{"formula": "CsOs2O6", "sg": "I41/amd", "case": "neutral O vacancy, 36-atom cell", "xc": "PBEsol", "average nearest-neighbor outward relaxation at the defect site [angstrom]": 0.093, "displacement d_max of the most displaced host atom [angstrom]": 0.211}
{"formula": "MgZn₂O₃", "sg": "No. 156", "xc": "HSE06@PBE", "theoretical max. energy gap near E_F [eV]": 3.109, "theoretical energy of the lowest unoccupied state relative to the highest occupied state [eV]": 3.109, "measured": "MgZn2O3 (alloy, P63mc): band gap 3.99 eV (film, optical transmission)"}
{"formula": "LaIrSi₃", "sg": "No. 107", "xc": "LDA", "density of states N(E) averaged over approximately E_F ± 0.2 eV [states/eV per atom]": 0.305}
{"formula": "ordered AlP₀.₂₅As₀.₇₅", "sg": "No. 8", "xc": "MACE-MPA-0 (machine-learned potential)", "remark": "without LO-TO splitting", "highest optical phonon frequency at Γ [cm-1]": 389}
{"formula": "SnPtS₂Se₂", "sg": "No. 10", "xc": "LDA", "bulk modulus K [GPa]": 47}
{"formula": "ordered Ga₀.₆₂₅Al₀.₃₇₅As", "sg": "No. 156", "case": "neutral As antisite on the Ga site (As_Ga) (site 2 of 5), 48-atom cell, from the pure elements", "xc": "r²SCAN", "formation enthalpy [eV]": 2.31}
{"formula": "InGa₄AlN₆", "sg": "No. 156", "case": "neutral In antisite on the Ga site (In_Ga) (site 3 of 4), 36-atom cell, from the pure elements", "xc": "SCAN", "remark": "doubtful: it includes the strain energy of another functional's geometry", "formation enthalpy [eV]": 1.09}
{"formula": "ordered Mg₀.₅Cd₀.₅Te", "sg": "No. 156", "xc": "PBE0@PBE", "theoretical min. direct gap [eV]": 2.798}
{"formula": "ordered Sn₀.₂₅Si₀.₂₅Ge₀.₅", "sg": "No. 122", "case": "(110) facet, 6.3 Å film, hydrogen-capped", "xc": "HSE06@PBE", "theoretical min. direct gap [eV]": 2.018}
{"formula": "LiMg₆MnO₈", "sg": "No. 123", "case": "neutral O vacancy defect (Vac_O) (next to 2 Li and 4 Mg), 32-atom cell", "xc": "r²SCAN", "density of states N(E) averaged over approximately E_F ± 0.4 eV [states/eV per atom]": 0.080, "spin polarisation of the electronic states near the Fermi level [%]": 99.37, "net μ_spin per cell [Bohr magnetons]": 10, "largest local magnetic moment (spin contribution) [Bohr magnetons]": 3.780}
{"formula": "CoPtAl2", "sg": "P21", "case": "(001) surface, 9.4 Å film", "xc": "PBEsol", "surface energy per unit area [J m-2]": 2.40}
{"formula": "Ge2P2Te", "sg": "P-3m1", "case": "sheet, 1 layer", "xc": "LDA", "density of states N(E) averaged over approximately E_F ± 0.2 eV [states/eV per atom]": 0.354}
{"formula": "ordered Zr₀.₅Ti₀.₅N", "sg": "No. 166", "case": "W substitutional on Ti (W_Ti), 1 in 7", "xc": "PBE", "density of states N(E) averaged over approximately E_F ± 0.4 eV [states/eV per atom]": 0.414}
{"formula": "L12 MnZn3", "sg": "Pm-3m", "case": "neutral Mn vacancy, 32-atom cell", "xc": "PBE", "remark": "not the ground state", "density of states N(E) averaged over approximately E_F ± 0.4 eV [states/eV per atom]": 0.574, "spin polarisation of the electronic states near the Fermi level [%]": -29.95, "net μ_spin per cell [Bohr magnetons]": 18.86, "largest local magnetic moment (spin contribution) [Bohr magnetons]": 3.146}
{"formula": "ordered W₀.₅Mo₀.₅S₁.₂₅Se₀.₇₅", "sg": "No. 156", "xc": "HSE06@PBE", "theoretical max. energy gap near E_F [eV]": 0.963, "theoretical energy of the lowest unoccupied state relative to the highest occupied state [eV]": 0.963}
{"formula": "HfTiN2", "sg": "Pmmn", "case": "(010) surface, 4.4 Å film", "xc": "r2SCAN+rVV10", "density of states N(E) averaged over approximately E_F ± 0.2 eV [states/eV per atom]": 0.431}